formula	symmetry	case	theory	remark	result	experiment
Rb3BaMgSn	P4/nmm	-	r2SCAN	-	formation energy -0.30 eV per atom	-
MgPdAg	P4mm	-	r2SCAN	-	density 8.06 g/cm³; energy above competing phases 63 meV/atom; cohesive energy 3.31 eV/atom; states at Fermi level 0.26 per eV per atom	-
ScAlSe3	R3m	-	r2SCAN+rVV10	-	static dielectric constant 10.9	-
TbTl	Pm-3m	-	PBEsol	-	phonon-limited resistivity at 300 K along the best direction 35.02 μΩ cm; ratio of the highest to the lowest resistivity by direction 1.00; phonon-limited resistivity at 77 K by Ziman's formula 7.93 μΩ cm; rise of the phonon-limited resistivity with temperature at 300 K 0.34 % per K; Drude lifetime of the electrons at 300 K 8.6 fs; plasma energy in PBEsol 4.02 eV	-
V6Si5	Ibam	-	r2SCAN	-	volume 12.9 Å³ per atom	volume = 13.22 Å³/atom (diffraction)
Ge2ICl7	Cm	-	an optimally tuned hybrid with spin-orbit coupling	-	theoretical band gap 5.61 eV	-
half-Heusler LiMgSb	F-43m	-	PBEsol	-	formation energy -0.57 eV per atom	-
Li7CaCu	P4mm	-	r2SCAN	-	density 1.32 g/cm³; energy above competing phases 41 meV/atom; cohesive energy 1.87 eV/atom; states at Fermi level 0.46 per eV per atom	-
K3AuSO4	P-43m	-	r2SCAN+rVV10	-	volume 21.9 Å³ per atom	-
demicheleite-(Cl) (bismuth sulfochloride)	-	-	r2SCAN	-	mean electron effective mass 0.69 electron masses	-
ZrSn2O6	Pnnm	-	r2SCAN	-	formation energy -2.47 eV per atom	-
KVWO6	Cm	-	r2SCAN+rVV10	-	net magnetic moment 0.00 μB per atom	-
lithium tetrahydroberyllate	Fd-3m	-	r2SCAN	-	electronic permittivity 3.69; lowest optical vibration at Γ 132 cm⁻¹; highest vibration at Γ, with the longitudinal shift 1634 cm⁻¹	-
CsMoO2F3	Imma	-	HSE06	without LO-TO splitting	highest zone-center phonon frequency 1048 cm⁻¹	-
HgNiBr4	R-3m	-	r2SCAN+rVV10	-	formation energy -0.57 eV per atom	-
molybdenum diboride	Pmmn	-	r2SCAN	-	volume 9.5 Å³ per atom	MoB2 (P6/mmm): volume = 8.27 Å³/atom (diffraction)
HfZrGe	I4/mmm	-	r2SCAN	-	density 9.61 g/cm³; cohesive energy 5.99 eV/atom; states at Fermi level 0.612 per eV per atom	-
cadmium uranate	Cmmm	temperature: 300	Boltzmann equation in PET-OMat, on a structure that the potential relaxed and DFT didn't	-	share of the lattice thermal conductivity that is tunnelling between modes at 300 K by the Boltzmann equation in a learned potential 3 %; share of the heat-carrying phonons' scattering that is by four-phonon collisions at 300 K by the Boltzmann equation in a learned potential 9 %; free path beyond which half of the heat is carried at 300 K by the Boltzmann equation in a learned potential 24.6 nm	-
ScRu2Al2	I4/mmm	-	PBEsol	-	net magnetic moment 0.00 μB per atom	-
ReNiRu2	Pmm2	-	r2SCAN	-	volume 13.2 Å³ per atom	-
SrPb2F6	I4/mmm	-	r2SCAN	-	density 6.71 g/cm³; energy above competing phases 0 meV/atom; cohesive energy 4.53 eV/atom	-
Sr2AlAsO6	Fm-3m	-	HSE06	-	theoretical band gap 3.45 eV	-
Y5Ge3	P6_3/mcm	-	r2SCAN	-	spin polarisation of the current, negative for the minority spin 0.0 %; lowest plasma frequency of any direction 1.56 eV; highest plasma frequency of any direction 1.77 eV; resistivity times mean free path 44.0 10⁻¹⁶ Ω m²; resistivity times mean free path, along the best axis 32.8 10⁻¹⁶ Ω m²; resistivity times mean free path, along the worst axis 53.1 10⁻¹⁶ Ω m²	-
Cs2TlBeI5	I4/mcm	-	r2SCAN+rVV10	-	density 4.88 g/cm³; cohesive energy 2.84 eV/atom	-
ScMoC2	R-3m	-	r2SCAN	-	density 6.17 g/cm³; energy above competing phases 17 meV/atom; cohesive energy 6.67 eV/atom; states at Fermi level 0.43 per eV per atom	-
Cd2ZrCl5	I4/m	-	r2SCAN+D4, for the best-conducting or the mean polarisation	-	photon energy at which transitions between bands give an ε2 of 1 for the best-conducting or the mean polarisation 3.85 eV; energy of the lowest plasmon for the best-conducting or the mean polarisation 1.92 eV	-
RbCuF6	R-3	-	HSE06	-	theoretical band gap 2.86 eV	-
K2Zn3O4	C2/c	-	r2SCAN	-	static dielectric constant 9.7	-
SrAtF	P4/nmm	-	r2SCAN+rVV10	-	density 6.23 g/cm³; energy above competing phases -55 meV/atom	-
BaAuGe	P-6m2	-	phonons alone in r2SCAN, at 300 K	-	mean free path of electrons at 300 K in r2SCAN 2.9 nm	-
Cs2LuBrF4	P4/mmm	-	r2SCAN+rVV10	-	density 5.00 g/cm³; cohesive energy 4.85 eV/atom	-
triiron nitride	C222_1	-	r2SCAN, from the Fermi surface	-	mean plasma frequency 2.40 eV	-